Formula & Symmetry & Case & Theory & Theoretical band gap [eV] & experimental value \\
\hline
Cd2ZnTe3 & Imm2 & (100) surface, 4.5 Å film & HSE06@PBE & 2.81 & - \\
AgAu7Zn8 & Pm-3m & - & GGA-PBE & 0.00 & - \\
α-quartz germanium dioxide (0001) & P3$_2$21 & 9.5 Å film & HSEsol & 5.45 & bulk GeO2 (hexagonal, quartz type, P3121): band gap 6.6 eV \\
4H-NbSe2 & P-6m2 & - & MS2 & 0.00 & band gap 0 eV (a metal, no gap) \\
tetragonal zirconium titanate & I-4m2 & - & HSE03 & 3.48 & ZrTiO4 (alloy, Pbcn): band gap 3.65 eV (diffuse reflectance at room temperature) \\
monoclinic potassium hydrosulfide (1 1 0) & P2$_1$/m & 9.5 Å film & PBE+D3(BJ) & 3.24 & - \\
rhombohedral InAlNSb (11-20) & R3m & 3.9 Å film & GGA-PBE & 1.45 & - \\
orthorhombic copper antimony disulfide & Pmn2$_1$ & - & GGA-PBEsol & 0.00 & CuSbS2 (Pnma): optical gap 1.5 eV (surface oxidised to antimony oxide, optical measurements) \\
rhombohedral lanthanum aluminate & - & - & PBE0 & 6.26 & band gap 5.6 eV (single crystal, optical measurement) \\
t-hafnium oxide (1 0 0) & - & 8.9 Å film & HSE03 & 4.37 & bulk HfO2 (amorphous): band gap 5.7 eV (electron energy loss spectroscopy) \\
rhombohedral antimony tribromide & R-3 & sheet, 3 layers & PBE0@PBE & 4.20 & - \\
monoclinic W$_2$MoS$_5$Se & Cm & - & HSE06@PBE & 1.27 & - \\
ilmenite-type lithium niobate (10-11) & - & 8.7 Å film & HSE06@PBE & 5.53 & bulk LiNbO3 (R3c): band gap 4.0 eV (approximate value) \\
CoCuSi2 & Pmc21 & (010) surface, 16.9 Å film & GGA-PBEsol & 0.00 & - \\
NbVN2 & P3m1 & (11-20) surface, 7.8 Å film & WC & 0.00 & - \\
TaTiRu$_2$ & - & (110) film, about 9 Å thick, with Co for the outermost Ru & GGA-PBE & 0.00 & - \\
hexagonal InGaO$_3$ (10-10) & P6$_3$/mmc & 8.6 Å film & GGA-PBEsol & 1.20 & bulk InGaO3 (β-Ga2O3 type, C2/m): band gap 3.3 eV (approximate) \\
monoclinic GeSiN$_2$O & P2$_1$ & - & HSE06@PBE & 5.13 & - \\
SnO & Pnma & sheet, 1 layer & HSE06 & 3.40 & SnO (P4/nmm): optical gap 4.2 eV (nanostructure, 1 layer, electron energy-loss onset) \\
6H-zinc sulfide & - & - & HSE06@PBE & 3.20 & band gap 3.84 eV (6H) \\
tetragonal NbV$_5$Sn$_2$ & P-4m2 & - & AM05 & 0.00 & - \\
monoclinic InGa$_3$P$_4$ (0 1 0) & Cm & 9.8 Å film & PBE0@PBE & 2.30 & - \\
Li5TlIn & R3m & (11-20) surface, 6.8 Å film & r²SCAN & 0.00 & - \\
rhombohedral germanium monosulfide & R3m & sheet, 2 layers & PBE0@PBE & 2.75 & GeS (Pnma): band gap 1.6 eV (nanostructure, 60 layers, absorption edge) \\